First-principles data

Td-tungsten(IV) selenide | LDA | volume 20.1 Å³/atom; vs expt.: WSe2 (P63/mmc): volume 20.15 Å³/atom (diffraction)
AuGa2Zr (P4/mmm) | LAK | density of states within about 0.2 eV of the Fermi level 0.343 states/eV per atom | mean Fermi velocity 6.751 10⁵ m/s
Al3As3GaSb (Pmm2) | PBEsol | energy of formation -0.30 eV/atom
Pb2S3SeSn2 (Pmmm) | r2SCAN+SOC (remark: doubtful: the cell and its end members may not have kept one structure) | energy of mixing from Pb4S3Se and Sn4S3Se in the Pmmm structure 7.643 meV/atom
C5Si2TaW2 (P3m1) | HSE12 | calculated band gap 0.00 eV
CuKS (Cmcm) | r2SCAN | volume 30.8 Å³/atom
CaMgTl2BrCl5 (P1) | PBEsol | density 4.555 g/cm³ | mean distance to the nearest neighbour 2.667 Å | lattice constant a 7.027 Å | lattice constant b 7.032 Å | lattice constant c 7.305 Å | mean distance from Cl to its 2 nearest neighbours 2.580 Å
Al4AsP2Sb (Amm2), +0.75% (001) biaxial strain | GFN1-xTB (tight binding) | volume 22.3 Å³/atom